Calculated properties

formula, symmetry, case, method, remark, result, measured
CsNaHgSe2, "I-4m2, #119", -, vdW-DF-C09, -, Debye temperature from elastic constants 164.9 K, -
CuNb2Sb3, "P-4m2, #115", -, LAK, -, DOS within ~0.2 eV of E_F 0.562 states/eV per atom, -
SrLaCu2As2, "P-3m1, #164", at the lattice parameters of SrLaPt2As2, DFT-PBEsol, -, basal-plane ρ_e-ph at 300 K 45.61 μΩ cm; phonon-limited resistivity along the c axis at 300 K 293.9 μΩ cm; electron-phonon coupling constant λ 0.314; mean free path of electrons at 300 K 5.072 nm, -
Cu2InScO4, "C2/m, #12", -, DFT-HSE06, -, calculated electronic band gap 2.54 eV, -
Mn3Pb, "Pm-3m, #221", -, DFT-r2SCAN, not the ground state, cell volume per atom 18.2 Å^3/atom, -
Ca2CuAuZn4Sn2, "Amm2, #38", -, DFT-PBEsol, -, DOS within ~0.4 eV of E_F 0.407 states/eV per atom; Voigt–Reuss–Hill shear modulus 19.56 GPa; Young's modulus (Voigt–Reuss–Hill average) 53.56 GPa; maximum zone-centre vibrational frequency of the computational cell 236.9 1/cm; ΔH_mix relative to CaAuZn2Sn (I4mm) and CaCuZn2Sn (I4mm) -3.281 meV per atom; Hill-averaged Poisson ratio 0.369, -
CdI2-type SiS2, -, +1% uniaxial deformation along [11-20], PBEsol+D3(BJ), -, cell volume per atom 17.0 Å^3/atom, unstrained SiS2 (I-42d): volume 21.34 Å³/atom (diffraction)
MoAu5, C2/m, -, DFT-PBEsol, -, DOS within ~0.4 eV of E_F 0.642 states/eV per atom; spin polarization near the Fermi level 11.63 %; maximum zone-centre vibrational frequency of the computational cell 191.7 1/cm; largest atomic spin magnetic moment 0.622 μ_B, -